Computed values

wurtzite zinc selenide | r2SCAN meta-GGA | nearest neighbours (Zn–Se) 2.45 Å
BaAgSb (P6₃/mmc), self-trapped hole | r2SCAN+rVV10 (remark: no self-trapped carrier was found) | trapping energy 0.00 eV
Zr₂Si₀.₅Ir₀.₅ (I4/mcm), random alloy | r2SCAN meta-GGA | volume 19.7 Å³ per atom
pyrite-type ruthenium disulfide, (100) face, terminated by S over Ru | r2SCAN meta-GGA | surface energy 1.26 J/m²
La2MgO4 (I4/mmm), (103) surface, ending in half a plane of O over O and La, from the bulk band edges | HSE06 hybrid DFT | electron affinity 2.55 eV
magnesium oxide, B_{Mg}-V_{O} | HSE06 hybrid DFT (remark: B_Mg–v_O can rearrange into a lower defect) | transition level above valence band (0/-1) 5.76 eV | transition level below conduction band (0/-1) 0.78 eV
Ni4TiGeO8 (F-43m), (311) surface, ending in half a plane of Ni over 4 O and Ti, from the bulk band edges | HSE06 hybrid DFT | ionization energy 6.55 eV
YbCuSi (P6₃/mmc) | r2SCAN meta-GGA | volume 18.6 Å³ per atom; vs observed: volume 17.60 Å³/atom (diffraction)
BaCu₂O₂ (I4₁/amd), (100) face, terminated by half a layer of Cu over BaCuO₂ | r2SCAN meta-GGA | empty surface states below conduction bottom 0.23 eV | tensile surface stress averaged over directions 1.1 N/m
baddeleyite (zirconia), Al_{Zr}-N_{O} | r2SCAN meta-GGA (remark: the host may rearrange around Al_Zr–N_O(0)) | metastable transition level above valence band (+1/0) 1.42 eV | metastable transition level above valence band (0/-1) 1.88 eV
bixbyite yttrium oxide, Ca_{Y}-N_{O} | HSE06 hybrid DFT (remark: the host may rearrange around Ca_Y–N_O(+5); Ca_Y–N_O(+5) may not be converged; shallow levels aren't counted) | highest stable charge 5 e
In0.754Al0.246P (F-43m), random alloy | r2SCAN+rVV10 | mean nearest neighbour distances (In–P) 2.54 Å | mean nearest neighbour distances (Al–P) 2.39 Å
Mo₂As₃ (C2/m), (20-1) face, terminated by As over As and Mo and, on the other side, terminated by As over Mo and Mo | r2SCAN meta-GGA | mean surface energy 1.44 J/m² | mean tensile surface stress averaged over directions 1.5 N/m
BaSi₇N₁₀ (Pc), P_{Si}, Wyckoff position 2a (0.42, 0.03, 0.34) | HSE06 hybrid DFT | transition level above valence band (+1/-1) 3.78 eV | transition level below conduction band (+1/-1) 1.49 eV
Li8PbO6 (R-3), (2-1-16) surface, ending in O over Li3O2, from the bulk band edges | HSE06 hybrid DFT | ionization energy 6.09 eV
Bi₃B₅O₁₂ (Pnma), V_{Bi}, growth environment most conducive to this defect, lattice site 4c (0.04, 0.25, 0.19) | r2SCAN+rVV10 with HSE06 band edges | formation energy with Fermi level at valence band top (charge +1) 4.33 eV | formation energy with Fermi level at valence band top (charge 0) 5.28 eV | formation energy with Fermi level at valence band top (charge -2) 7.29 eV | formation energy with Fermi level at valence band top (charge -3) 8.57 eV